Calculated properties

* ordered Hf₀.₅Ti₀.₅O₂ in No. 119: GGA-PBEsol mean electronic relative permittivity 5.412, long-wavelength refractive index (mean over directions) 2.326, birefringence (extraordinary less ordinary index) -0.143 [lab value: Hf0.5Ti0.5O2 (orthorhombic, Pbcn): refractive index = 2.08 (film, at 550 nm, as deposited, XPS Hf:Ti 0.48:0.52)]
* cubic BaZrO₃ in No. 221: PW91 volume 15.1 Å³ per atom [lab value: volume = 14.73 Å³/atom (diffraction)]